Computed values

## A15 Zr3Sn, antimony-for-tin substitution (SbSn), sublattice concentration 1/8
r²SCAN results
electronic DOS in a window of about ±0.4 eV centered on the Fermi energy: 1.227 states/eV per atom

## RuRh2CoAl4(110) (P4mm), 4.2 Å thick film
PBEsol results
theoretical band gap: 0.00 eV

## B3 MgTe(110), 20.7 Å thick film
PBE+D3 results
remark: doubtful: it includes the strain energy of another functional's geometry
surface formation energy: 0.47 J m-2

## hexagonal GaP(11-20), 3.8 Å thick film
PBEsol results
mean nearest-neighbour distance: 2.281 Å
film thickness measured between the outermost atomic centers: 2.281 Å
closest atom–atom distance: 2.281 Å

## HfZrO4 (P21/c), (010) surface, 4.8 Å film
HSE06@PBE results
CBM depth below vacuum: 2.75 eV

## Mg3P2 (Pn-3m), (111) surface, 7.0 Å film
PBE+D3 results
CBM depth below vacuum: 2.49 eV

## TiPdGe(10-10) (P-62m), 7.6 Å thick film
CHGNet 0.3.0 (machine-learned potential) results
surface formation energy: 0.86 J m-2

## AlPb(100) (C2/m), 10.6 Å thick film
PBE results
vacuum work function: 3.86 eV

## HfCoNiSi2 (I-4m2)
PBEsol results
lattice constant a: 3.680 Å
lattice parameter c: 9.656 Å
density: 8.945 g/cm3
mean nearest-neighbour distance: 2.356 Å
closest atom–atom distance: 2.234 Å

## LaNiZn(10-10) (P-62m), 18.5 Å thick film
PBEsol results
vacuum work function: 2.77 eV

## Mg2ZnCd5O8 (Cm)
PBEsol results
volume: 14.4 Å³ per atom

## SnPbSi3CGe4 (Cm), (010) surface, 3.9 Å film
PET-OMat-S (machine-learned potential) results
surface formation energy: 0.54 J m-2

## HfSSe (C2/m), 2D sheet, 2 monolayers
r²SCAN+rVV10 results
valence band maximum below the vacuum level: 6.10 eV

## CdZn2Te3 (P3m1), neutral zinc vacancy (VZn) (site 2 of 2), 24-site supercell, all Δμ = 0 relative to the elemental phases
PBE results
formation enthalpy: 2.22 eV

## HfO2(100) (P42/nmc), 8.9 Å thick film
LDA results
theoretical band gap: 3.29 eV
measured: bulk HfO2 (monoclinic, P21/c): band gap = 6.0 eV (approximate)

## TiIrSi2 (P21/m)
PBEsol results
volume: 14.0 Å³ per atom

## ScGa(110) (Pm-3m), 14.2 Å thick film
LDA results
electronic DOS in a window of about ±0.2 eV centered on the Fermi energy: 0.704 states/eV per atom

## PbSnSeTe (R3m), (11-20) surface, 8.9 Å film
PBE results
theoretical band gap: 0.86 eV

## Al3Ga5As8 (P1), neutral As vacancy (site 5 of 8), 32-atom cell
PBE results
mean radial shift ⟨Δr⟩ of the defect's first neighbours (negative if inward): -0.205 Å
maximum change in position of a host atom: 0.762 Å

## wolframite InNbO4(001), 7.8 Å thick film
HSE06@PBE results
CBM depth below vacuum: 3.54 eV

## γ-TiCu(001), 5.8 Å thick film
PBEsol results
vacuum work function: 4.24 eV

## marcasite-type FeSe2 (Pnnm), (100) surface, 11.8 Å film
MACE-MPA-0 (machine-learned potential) results
surface formation energy: 1.16 J m-2

## SnGeS3 (P21/c), 2D sheet, 2 monolayers
rev-vdW-DF2 results
theoretical direct gap Eg,dir: 1.448 eV
measured: bulk SnGeS3 (P21/c): band gap = 2.23 eV

## In2GaAlP4(010) (Cm), 4.0 Å thick film
PBEsol results
surface formation energy: 0.65 J m-2